Computed values

We ran DFT-PBEsol on the (110) surface plane of SiO$_{2}$ (I-4) (18.8 Å thick film) and found that its E$_{vac}$ − E$_{VBM}$ is 8.1 eV. As measured, SiO2 (amorphous) has an ionisation energy of 9.4 eV.
When an isolated sheet of BeCl$_{2}$ (P-3m1) (N = 2 layers) is calculated with DFT (LDA), the E$_{vac}$ − E$_{VBM}$ is 7.8 eV.
When a (110) film of ZnSe (about 8 Å thick, with Te for the outermost Se) is calculated with revPBE, the E$_{vac}$ − E$_{VBM}$ is 4.9 eV.
We ran DFT-HSE06 on the (110) surface plane of cubic GaSb (10.7 Å thick film) and found that its E$_{vac}$ − E$_{VBM}$ is 4.9 eV. As measured, it has an ionisation energy of 4.91 eV ((110) face).
We ran DFT-r2SCAN on a slab cut parallel to the (100) plane of GaAl$_{2}$As$_{3}$ (~10 Å thick ({110} of the parent cubic lattice)) and found that its E$_{vac}$ − E$_{VBM}$ is 5.5 eV.
We ran DFT-PBEsol on the (11-20) surface plane of Al$_{2}$CS (R3m) (6.9 Å thick film) and found that its E$_{vac}$ − E$_{VBM}$ is 4.9 eV.
We ran DFT-PBEsol on a (110) film of CdSe (about 9 Å thick) and found that its E$_{vac}$ − E$_{VBM}$ is 5.7 eV.
When the (100) surface of SnSiO4 (P-421m) (6.8 Å film) is calculated with PBEsol+D3(BJ), the E$_{vac}$ − E$_{VBM}$ is 7.6 eV.
When an isolated sheet of ordered W$_{0.5}$Mo$_{0.5}$O$_{3}$ (Amm2) (N = 2 layers) is calculated with DFT-HSE06 (remark: doubtful), the E$_{vac}$ − E$_{VBM}$ is 8.4 eV.
We ran HSE03 on the (010) surface plane of AgAlSSe (Cc) (12.5 Å thick film) and found that its E$_{vac}$ − E$_{VBM}$ is 6.3 eV.
We ran PBE0@PBE on the (010) surface plane of Ge$_{5}$Si (Imm2) (18.2-Å-thick slab passivated with hydrogen) and found that its E$_{vac}$ − E$_{VBM}$ is 4.9 eV.
We ran HSE06@PBE on the (10-10) surface plane of LuF$_{3}$ (P-3m1) (13.4 Å thick film) and found that its E$_{vac}$ − E$_{VBM}$ is 11.2 eV.
We ran r2SCAN+rVV10 on the (010) surface of Cu2GeSe3 (Cc) (11.9 Å film) and found that its E$_{vac}$ − E$_{VBM}$ is 4.9 eV.
We ran HSE06@PBE on the (11-20) surface plane of B$_{2}$NP (P3m1) (7.2 Å thick film) and found that its E$_{vac}$ − E$_{VBM}$ is 5.2 eV.
When an isolated sheet of BiTeI (P6$_{3}$mc) (1-layer-thick film) is calculated with PBE0@PBE (remark: doubtful), the E$_{vac}$ − E$_{VBM}$ is 6.3 eV.
We ran DFT-PBEsol on the (110) surface plane of Cs$_{3}$BrI$_{2}$ (P4/mmm) (6.3 Å thick film) and found that its E$_{vac}$ − E$_{VBM}$ is 5.1 eV.